B2 HoHg: calculated and measured properties

Volume: calculated: DFT (r2SCAN) 24.75 Å³/atom | lab: 24.51 Å³/atom (diffraction); 24.23 Å³/atom (diffraction)